Simulation summary

N4 Si1 Sn1 Zn2 (space group Pc)
functional: r2SCAN meta-GGA
mean electron mass: 0.22 m_e

Hf1 S8 Se4 Sn4 Zr1 (space group Cm)
functional: PBE+D3(BJ)
remark: doubtful
mean electron mass: 0.51 m_e

Mg2 Se1 Te3 Zn2 (space group R3m)
functional: DFT (PBEsol)
mean electron mass: 0.11 m_e

Hf1 Pt1 S1 Se3 (space group Cm)
functional: PBE+D3(BJ)
mean electron mass: 0.49 m_e

B1 N1 (space group P-6m2), free-standing 2D crystal, 3 ML
functional: DFT-LDA
mean electron mass: 0.51 m_e

YAlF6 (space group P4/mmm)
functional: DFT (PBEsol)
mean electron mass: 0.59 m_e

delta-GaSe (space group P63mc)
functional: PBEsol+D3(BJ)
mean electron mass: 0.11 m_e
observed: GaSe (phase not stated): electron mass 0.5 m_e (in the basal plane)

Ga2 Se1 Te1 (space group R3m), free-standing 2D crystal, 2 ML
functional: revPBE+D3(BJ)
mean electron mass: 0.15 m_e

Al1 Ga1 In1 O6 Sc1 (space group R3)
functional: DFT-LDA
mean electron mass: 0.36 m_e

C4 Ge1 Si2 Sn3 (space group P1)
functional: DFT (PBE)
remark: doubtful
mean electron mass: 0.28 m_e

Hf1 S4 Ti1 (space group C2/c), free-standing 2D crystal, 2 ML
functional: r2SCAN+D3(BJ)
remark: doubtful
mean electron mass: 0.58 m_e

CdI2-type PtO2, free-standing 2D crystal, 1-layer slab
functional: r2SCAN+D3(BJ)
mean electron mass: 1.41 m_e

Cd1 Mg4 Se6 Zn1 (space group P3m1)
functional: r2SCAN+D4
mean electron mass: 0.19 m_e

S1 Se1 W1 (space group R3m), free-standing 2D crystal, 2 ML
functional: DFT (PBEsol)
mean electron mass: 0.62 m_e

H1 O2 Sc1 (space group Cmc2_1), free-standing 2D crystal, 2 ML
functional: rev-vdW-DF2
mean electron mass: 0.92 m_e

3R-MoSe2 (space group R3m)
functional: DFT-LDA
mean electron mass: 0.64 m_e
observed: MoSe2 (1H monolayer, P63/mmc): electron mass 0.8 m_e (monolayer, temperature dependence of Shubnikov-de Haas oscillation amplitude)